rhombohedral PbSn (R-3m, no. 166), +3% biaxial strain in (10-10), no Poisson relaxation | DFT-PBE (remark: without LO-TO splitting) | top zone-centre optical mode: 56 1/cm
tetragonal ZrOS (P4/nmm) | DFT-PBEsol | calculated minimum vertical band gap: 0.691 eV
rhombohedral hafnium chloronitride (R-3m, no. 166), +0.5% biaxial strain parallel to (0001) | PBE+D3(BJ) (remark: without LO-TO splitting) | top zone-centre optical mode: 618 1/cm [measured: unstrained HfNCl (R-3m): highest zone-centre phonon = 633 cm⁻¹ (Raman spectroscopy)]
Sn2ZrTiO6 (P4mm), on the lattice of Pb2ZrTiO6 | DFT-PBE (remark: without LO-TO splitting) | top zone-centre optical mode: 829 1/cm
orthorhombic ZrHfSi2 (Pmmm, no. 47) | DFT (r2SCAN) | density of states N(E) averaged over approximately EF ± 0.2 eV: 0.393 states/eV per atom | average Fermi velocity: 4.785 10⁵ m/s
MgCdBr4, 2D sheet | DFT (LDA) | ionization potential: 7.23 eV
rhombohedral Y2ScInN4 (R-3m, no. 166) | HSE06+D3(BJ)-ATM | calculated bandgap: 1.86 eV
monoclinic InVSe4 (P2_1/c, no. 14), FM state | DFT (LDA) (remark: doubtful: it includes the strain energy of another functional's geometry) | ΔHf: -0.44 eV per atom
cubic ZnPb3 (Fm-3m, no. 225) | DFT-PBE | length of lattice vector a: 7.717 Å | mass density: 9.928 g/cm^3 | mean NN distance: 3.342 Å | minimum nearest-neighbour distance for Pb: 3.342 Å
tetragonal HfTiSi2O8 (I-4m2, no. 119) | DFT-PBE | ΔHf: -2.98 eV per atom
NaCl-type strontium sulphide, +3% [001] uniaxial strain | WC | lowest zone-center optical phonon frequency (negative if imaginary): 150.6 1/cm
monoclinic CdPb2Te3 (C2, no. 5) | AM05 | CBM effective mass: 0.21 m₀